First-principles data

We ran SCAN on cubic sodium iodide (NaI) (#225) and found that its VRH-averaged elastic modulus E is 25.53 GPa and its second-order elastic constant C$_{11}$ is 40.08 GPa. When it is measured, the Young's modulus is 22 GPa and the C11 is 30.07 GPa (300 K).

When tetragonal tantalum arsenide (TaAs) (#109) is calculated with PBEsol, the VRH-averaged elastic modulus E is 251.3 GPa, the second-order elastic constant C$_{11}$ is 310.3 GPa, the second-order elastic constant C$_{12}$ is 166.9 GPa, the second-order elastic constant C$_{13}$ is 132.4 GPa and the second-order elastic constant C$_{33}$ is 255.1 GPa.

We ran PBEsol on cubic manganese nitride (MnN) (#225) (remark: not the ground state; doubtful) and found that its VRH-averaged elastic modulus E is 393.6 GPa, its second-order elastic constant C$_{11}$ is 499.1 GPa, its second-order elastic constant C$_{12}$ is 128.6 GPa, its Voigt-Reuss-Hill Poisson ratio ν$_{VRH}$ is 0.240 and its longitudinal sound speed in the polycrystalline material is 8.178 km s⁻¹.